DFT results

yttrium-doped Al0.75Sc0.25N, rocksalt phase, doping level 12.5% of cation sites (unstressed, disorder represented by a single Al30Sc12Y6N48 quasirandom cell) was studied in DFT-PBEsol (remark: not checked against measurements), where its a equals 4.302 Å.
Within DFT (LDA), polar orthorhombic (Pca21) Hf0.5Zr0.5O2 with S on 3.12% of the anion sites (unstressed, disorder represented by a single Hf16Zr16O62S2 quasirandom cell) (remark: not checked against measurements) is found to have an a of 5.227 Å, a lattice parameter b of 5.034 Å and a unit-cell edge c of 5.022 Å.
zinc blende GaN with Be on 8.33% of the cation sites and O on 8.33% of the anion sites (stress-free, one quasi-random Ga44Be4N44O4 cell) was studied in DFT-PBEsol (remark: not checked against measurements), where its a equals 4.456 Å.
RhBe in Pm-3m was studied in DFT (r2SCAN), where its lattice constant a equals 2.7649 Å. Measurements on RhBe (Pm-3m) find a = 2.739 Å (CsCl type, X-ray diffraction).
Within DFT (r2SCAN), gadolinium-doped Al0.75Sc0.25N, rocksalt phase, doping level 8.33% of cation sites (unstressed, disorder represented by a single Al32Sc12Gd4N48 quasirandom cell) (remark: not checked against measurements) is found to have an a of 4.282 Å.
Within DFT (LDA), scandium-doped zinc blende ZnO, 4.17% of cation sites, with vacancy compensation on 2.08% of cation sites (unstressed, disorder represented by a single Zn45Sc2O48 quasirandom cell) is found to have an a of 4.502 Å.
a random fcc Cu0.5Au0.5 solid solution was studied in DFT (r2SCAN), where its a equals 3.889 Å, its mean d(Au-Au) equals 2.845 Å, its average Au-Cu bond length equals 2.740 Å and its mean d(Cu-Cu) equals 2.690 Å.
MgO in the rock-salt structure ((001) film clamped to the lattice of TiN, space group Fm-3m, pseudocubic axes a ≤ b) was studied in DFT-PBEsol (remark: not checked against measurements; functionals give different space groups), where its lattice constant a equals 4.204 Å, its b equals 4.204 Å, its cell parameter along the c axis equals 4.215 Å and its V/Z equals 18.62 Å^3.
ZrO2:Ca (Pca2₁, 3.12% cation-site substitution, 1.56% of O sites vacant for charge balance) ((001) film, in-plane biaxial strain +2%, a single quasi-random Zr31CaO63 configuration) was studied in r2SCAN+rVV10 (remark: not checked against measurements), where its a equals 5.378 Å, its lattice parameter b equals 5.166 Å and its unit-cell edge c equals 5.043 Å.
Within DFT (LDA), La-doped wurtzite GaN with La on 33.3% of cation sites ((0001) film, in-plane biaxial strain -3%, a single quasi-random Ga32La16N48 configuration) (remark: not checked against measurements) is found to have an a of 3.293 Å and a unit-cell edge c of 5.615 Å.
GaN, layered hexagonal structure, planar layers (constrained) (in-plane lattice fixed to that of wurtzite (0001) at -1% biaxial strain) was studied in DFT-PBEsol (remark: not checked against measurements), where its a equals 3.151 Å and its unit-cell edge c equals 5.178 Å.
Within DFT-PBEsol, rutile-type TiO2 with 2 substitutional Bi on the Ti sublattice and 1 vacancy on the O sublattice per 8-formula-unit cell (lowest-energy config. found, stress = 0, SG Cm, ideal rutile axes, a ≤ b) (remark: not checked against measurements) is found to have a lattice constant a of 4.845 Å, a b of 4.845 Å, a cell parameter along the c axis of 3.046 Å, a V/Z of 35.58 Å^3 and a maximum absolute deviation of the lattice angles α, β, γ from 90° of 5.5 degrees.
Within DFT (r2SCAN), intermetallic YHg in Pm-3m, no. 221 is found to have a lattice constant a of 3.705 Å. In experiments on it, a = 3.677 Å (CsCl type).
rutile TiO2 with 1 Zr for Ti in 8 formula units ((101) film clamped to the lattice of IrO2, space group P-1, the ideal rutile cell's axes) was studied in DFT (LDA) (remark: not checked against measurements; for one orientation of the dopants; its symmetry isn't settled), where its lattice constant a equals 4.619 Å, its b equals 4.440 Å, its cell parameter along the c axis equals 2.973 Å, its V/Z equals 30.47 Å^3 and its maximum absolute deviation of the lattice angles α, β, γ from 90° equals 1.3 degrees.
hexagonal yttrium disilicide was studied in DFT (r2SCAN) (remark: the lattice has imaginary phonons at 295 K in one or more functionals), where its lattice constant a equals 4.068 Å and its unit-cell edge length c equals 3.998 Å. Experimentally, it has a = 3.83, c = 4.14 Å (diffraction).
Within DFT (r2SCAN), polar orthorhombic (Pca21) Hf0.75Zr0.25O2 with Ga on 6.25% of the cation sites and compensating vacancies on 1.56% of the O sites (stress-free, one quasi-random Hf23Zr7Ga2O63 cell) (remark: not checked against measurements) is found to have an a of 5.257 Å, a lattice parameter b of 5.027 Å and a unit-cell edge c of 5.064 Å.
germanium-doped zinc blende GaN, 12.5% of cation sites, with vacancy compensation on 4.17% of cation sites (unstressed, disorder represented by a single Ga40Ge6N48 quasirandom cell) was studied in DFT (r2SCAN) (remark: not checked against measurements), where its a equals 4.490 Å.
GaN (wurtzite), Mg content 16.7% and Si content 16.7% of cation sites ((0001) film, in-plane biaxial strain +2%, a single quasi-random Ga32Mg8Si8N48 configuration) was studied in DFT (r2SCAN) (remark: not checked against measurements), where its a equals 3.235 Å and its unit-cell edge c equals 5.079 Å.
Within DFT (LDA), N-substituted anatase TiO2 with 2 of the O atoms replaced and 1 removed in every 8 formula units (lowest-energy arrangement identified, zero stress, space group C2/m, ideal anatase cell setting with a ≤ b) (remark: not checked against measurements) is found to have a lattice constant a of 3.691 Å, a b of 3.846 Å, a cell parameter along the c axis of 9.768 Å, a V/Z of 34.64 Å^3 and a maximum absolute deviation of the lattice angles α, β, γ from 90° of 2.2 degrees.
Er-doped wurtzite GaN with Er on 25% of cation sites (unstressed, disorder represented by a single Ga36Er12N48 quasirandom cell) was studied in r2SCAN+rVV10 (remark: not checked against measurements), where its a equals 3.330 Å and its unit-cell edge c equals 5.260 Å.
FeB-type hafnium monosilicide was studied in RPBE, where its lattice constant a equals 6.946 Å, its b equals 3.8166 Å and its unit-cell edge length c equals 5.2799 Å. In experiments on HfSi (Pnma), a = 6.889, b = 3.772, c = 5.223 Å (diffraction, on the paper's own axes).
Within RPBE, Pd3In in Pm-3m is found to have a lattice constant a of 4.0771 Å.
the 16-formula-unit rutile TiO2 cell containing 1 Be in place of Ti and 1 more in interstitial positions (zero-stress geometry in C2/m, lowest-energy atomic arrangement found, directions of the perfect rutile cell, taking a ≤ b) was studied in DFT-PBEsol (remark: not checked against measurements; the rutile cell is partly reconstructed; the rutile cell can't hold a distortion that may lower it), where its lattice constant a equals 4.567 Å, its b equals 4.667 Å, its cell parameter along the c axis equals 2.922 Å and its V/Z equals 31.14 Å^3.
Within r2SCAN+rVV10, AlN (wurtzite), Ca content 16.7% and Zr content 16.7% of cation sites ((0001) film, in-plane biaxial strain -1%, a single quasi-random Al32Ca8Zr8N48 configuration) (remark: not checked against measurements) is found to have an a of 3.273 Å and a unit-cell edge c of 5.200 Å.